- Hg2PbS3 [P3m1]: GLLB-SC (remark: doubtful) hole mass (harmonic mean over directions) 0.816 m_e
- Hf3Ca4O10 [I4/mmm]: N12 volume 13.4 Å³/atom
- AlAgNiTi [F-43m]: r2SCAN formation energy -0.17 eV/atom
- AlGa3Sb4 [Amm2]: B3LYP computed band gap 1.17 eV
- ZnCaO2 [Pmmn], ε_biax = +2.4% in the (001) plane: PBEsol electron effective mass 0.30 m_e
- CuRbF6 [R-3], lattice fixed to that of CsCuF6: HSE06 elastic constant C44 4.02 GPa, Poisson's ratio (Hill average) 0.305, longitudinal speed of sound in a polycrystal 1.639 km/s, transverse speed of sound in a polycrystal 0.869 km/s, elastic Debye temperature 110.3 K
- RhHf [P4/mmm]: RPA@r2SCAN (remark: doubtful: it includes the strain energy of another functional's geometry) formation energy -0.83 eV/atom [expt.: RhHf (phase not stated): formation enthalpy = -191.6 kJ/mol, or -0.9929 eV/atom (calorimeter at 1400 K, high-temperature mixing calorimetry)]
- InGa2 [I4/mmm], +1% biaxial strain in the (001) plane: HSE12s computed band gap 0.00 eV
- ZrBaN2 [R-3m], ε_biax = +1.6% in the (10-10) plane: optB88-vdW computed band gap 0.00 eV [expt.: unstrained ZrBaN2 (P4/nmm): band gap = 1.97 eV (polycrystal, optical absorption edge)]
- Si5Ge2Sn3 [Imm2]: PET-MAD-S 1.6 (machine-learned potential) lowest optical phonon at the zone centre (negative if imaginary) 51.55 cm⁻¹
- In7P2As3Sb2 [R3m]: PET-OMat-S (machine-learned potential) bulk modulus 45 GPa
- In2Si2O7 [C2/m], -0.8% uniaxial deformation along [001]: HSE06+BSE refractive index at 589 nm with excitons 1.891
- Pb5GeO8 [P-1], ε_biax = -1% in the (001) plane: r2SCAN+rVV10 (remark: doubtful) electron effective mass 1.08 m_e
- Cu5AgRu2 [P3m1], -1.5% uniaxial deformation along [0001]: MS-B86bl density of states within about 0.2 eV of the Fermi level 0.764 states/eV per atom, energy relative to the unstrained cell 2.876 meV/atom, uniaxial stress, positive in tension -3.796 GPa
- Sn2Co4Mo3 [P-3m1], [1-100]–[0001] shear strain: +1.12%: HISS density of states within about 0.2 eV of the Fermi level 0.331 states/eV per atom, spin polarisation near the Fermi level 20.86 %, largest spin moment on one atom 1.832 μB
- half-Heusler ScAuSn [F-43m]: r2SCAN energy relative to the P-62m structure -198.6 meV/atom
- TlCuCdS2 [P2/c]: PBEsol density 6.199 g/cm³, mean distance to the nearest neighbour 2.424 Å, lattice constant a 6.935 Å, lattice constant b 5.060 Å, lattice constant c 7.004 Å, β of the conventional cell 104.4 °
- C14H24Si2 [C2/m], P = 2 GPa: AK13 (remark: doubtful) hole mass (harmonic mean over directions) 3.862 m_e
- LuY2La3O9 [P3m1], -2.25% biaxial strain parallel to (10-10), zero out-of-plane strain: HSE06 computed band gap 4.93 eV
- Bi2Ca6O [Fm-3m]: HSE06 formation energy -1.07 eV/atom
- Ni4Pd3Pt [I4/mmm], +3% biaxial strain parallel to (001), zero out-of-plane strain: PBEsol magnetic moment 0.55 μB/atom
- TaNb2W4Mo [R-3m]: MACE-MPA-0 (machine-learned potential) elastic constant C44 132.1 GPa, Poisson's ratio (Hill average) 0.342, longitudinal speed of sound in a polycrystal 5.442 km/s, transverse speed of sound in a polycrystal 2.664 km/s, elastic Debye temperature 348.1 K
- NbTaCaBaO6 [F-43m], +1% uniaxial deformation along [001]: AM05 density of states within about 0.2 eV of the Fermi level 0.258 states/eV per atom
- CoZrSi [Pnma], ε_biax = -1.2% in the (010) plane: PBEsol density of states within about 0.4 eV of the Fermi level 0.710 states/eV per atom, energy relative to the unstrained cell 4.161 meV/atom, mean in-plane stress, positive in tension -3.897 GPa
- Li7Rh [Fm-3m], [001]–[110] shear strain: +3.38%: r2SCAN density of states within about 0.2 eV of the Fermi level 0.374 states/eV per atom, energy relative to the unstrained cell 1.508 meV/atom, shear stress 0.715 GPa
- WIn6O12 [R-3], +2.4% biaxial strain parallel to (10-10), zero out-of-plane strain: PBEsol (remark: doubtful: two programs disagree under PBEsol) energy relative to the unstrained cell 14.91 meV/atom
- Fe3Mg2Ge [R-3m]: r2SCAN (remark: doubtful: it includes the strain energy of another functional's geometry) formation energy 0.01 eV/atom
- CdCuAgSiTe4 [I-4], ε_biax = -0.8% in the (001) plane: HSEsol computed smallest direct gap 1.103 eV
- Kr [Fm-3m], P = 8 GPa: HSE06+D3 onset of strong absorption (10 per μm) 10.15 eV, reflectance at 589 nm 5.581 %, refractive index at 589 nm 1.619, extinction coefficient at 589 nm 0.000, refractive index at 193 nm 1.735, extinction coefficient at 193 nm 0.000 [expt.: Kr (solid, Fm-3m) at ambient pressure: refractive index = 1.346 (at 546.1 nm, solid at the triple point)]
- SnGeO2 [Pc], +0.5% biaxial strain in the (010) plane: r2SCAN+rVV10 longest distance from Ge to its first shell of neighbours 1.937 Å, strain normal to the (010) plane -0.314 %
- CsI3 [R-3m]: r2SCAN volume 75.7 Å³/atom [expt.: CsI3 (Pnma): volume = 47.45 Å³/atom (diffraction)]
- TiSn2HfS8 [C2/m]: r2SCAN mean distance from the Ti site to its 6 nearest neighbours 2.464 Å